DFT results

MgRb2IBr3 [Immm, no. 71], at 1.5 GPa by SCAN0 => computed band gap E_g 5.6 eV
Mo3NbS8 [Imm2, no. 44] by HSE06+D3(BJ) => computed band gap E_g 0.0 eV
TiHf2SiO8 [P2/m, no. 10] by DFT-PBEsol => computed band gap E_g 2.1 eV
TlCuTe2 [P-4m2, no. 115] by DFT-HSE06 => computed band gap E_g 0.0 eV; vs experiment: TlCuTe2 (phase not stated): band gap 0.9 eV
CuLuP2 [P4/nmm, no. 129] by optB86b-vdW => computed band gap E_g 0.0 eV
La3LuBiSb3 [Amm2], +1.5% biaxial strain in the (001) plane by DFT-HSE06 => computed band gap E_g 0.0 eV
HfZnN2 [P3m1, no. 156] by DFT-HSE06 => computed band gap E_g 3.4 eV
PtTe2 [P63mc, no. 186] by v2-sregTM => computed band gap E_g 0.0 eV; vs experiment: PtTe2 (1T monolayer, P-3m1): band gap 0.51 eV (monolayer, film, scanning tunneling spectroscopy)
Zr2HfN [Cmmm, no. 65] by mBEEF => computed band gap E_g 0.0 eV
Bi2O2Se [I4/mmm, no. 139], under +1.5% shear between [001] and [100] by DFT-HSE06 => computed band gap E_g 1.1 eV
CaSrRb2AsP [Pm, no. 6] by DFT-HSE06 => computed band gap E_g 1.8 eV
WC-type RuB, at 3 GPa by rSCAN => computed band gap E_g 0.0 eV